DFT-PBEsol gives hawleyite (CdS) (+0.75% [111] uniaxial strain) a volume per atom of 24.9 Å3/atom. In experiments on unstrained CdS (F-43m), the volume is 24.81 Å³/atom (diffraction).
HSE03 gives La₂ZnHgHf₂As₆ (space group Pm, No. 6) a volume per atom of 23.3 Å3/atom.
DFT-PBEsol gives Al₅N₂As₂Sb (space group R3m, No. 160) a volume per atom of 18.1 Å3/atom.
r2SCAN-L gives TiW3 (space group Fm-3m) a volume per atom of 16.0 Å3/atom.